HSE03 gives wurtzite SiGe (uniaxial ε_[0001] = -3.6%, ε_⊥ = 0) a computed minimum direct band gap of 0.553 eV.
In the lab, LaAlO3 (R-3c) shows a band gap of 5.6 eV (single crystal, optical measurement). HSE06 predicts that LaAlO3 in I4/mcm has a computed minimum direct band gap of 5.096 eV.
RPBE predicts that a nanosheet of HfS2 (ε = +2% along the shortest lattice translation, zero transverse strain) has a computed minimum direct band gap of 2.046 eV.
In experiments on unstrained Y2O3 (bixbyite, Ia-3), the band gap is 5.5 eV. HSE06@PBE gives Y2O3 in P-421c (+0.8% isotropic strain within the (110) plane) a computed minimum direct band gap of 4.971 eV.
HSE06@PBE predicts that LaYAl2O6 in R32 (+1.2% biaxial strain in the (0001) plane) has a computed minimum direct band gap of 6.755 eV.
PBEsol+D3(BJ) predicts that a nanosheet of Bi2Te2Se (strained +1.6% along both in-plane axes) has a computed minimum direct band gap of 1.142 eV.
HSE06@PBE gives cubic AgTaO3 a computed minimum direct band gap of 4.151 eV.
LDA gives W4S3Se5 in Pm (+1.2% shear strain between [010] and [001]) a computed minimum direct band gap of 1.174 eV.